HSE gives Ca3WO6 (P2_1/c, #14) (biaxially strained by +2.4% in the (100) plane, cell otherwise fixed) a calculated E_gap of 4.68 eV. Experimentally, unstrained Ca3WO6 (P21/c) has a band gap of 3.6 eV (powder, diffuse reflectance).
HSE predicts that BeCu2SiS4 (I-42m, #121) has a calculated E_gap of 2.73 eV.
HSE06+D3(BJ) predicts that HfZr2S2Se4 (P3m1, #156) ((0001) in-plane biaxial strain of +1.5%) has a calculated E_gap of 0.95 eV.
SCAN0 predicts that K2SrMg2S4 (C2/m) has a calculated E_gap of 4.47 eV.
LDA predicts that LiNbO3-type ZnGeO3 (R3c) has a calculated E_gap of 1.87 eV.
HSE gives Pb3SnS2Se2 (R-3m) a calculated E_gap of 0.48 eV.
PBE0 predicts that B5P2As2Sb (R3m, #160) has a calculated E_gap of 1.72 eV.
HSE predicts that Zn2PBr (I-42d) (-1.5% uniaxial strain along [001]) has a calculated E_gap of 2.85 eV.
SCAN predicts that LiBeAs (P63mc) has a calculated E_gap of 1.66 eV.
B1WC predicts that Sr2SH2 (I4/mmm, #139) has a calculated E_gap of 3.63 eV.
AM05 gives YMnFeAl2C (Pmmm, #47) a calculated E_gap of 0.00 eV.
vdW-DF2 gives ZnSc3Ru2 (P4/mmm, #123) a calculated E_gap of 0.00 eV.
r²SCAN gives ReIr5 (Cmmm) a calculated E_gap of 0.00 eV.
LDA gives Cu2ZnSiSSe3 (Cm, #8) a calculated E_gap of 0.60 eV.
CAM-B3LYP gives BeAg2SnTe4 (I-4, #82) a calculated E_gap of 3.64 eV.
HSE predicts that Sc5FeTe6 (P-31m, #162) has a calculated E_gap of 0.00 eV.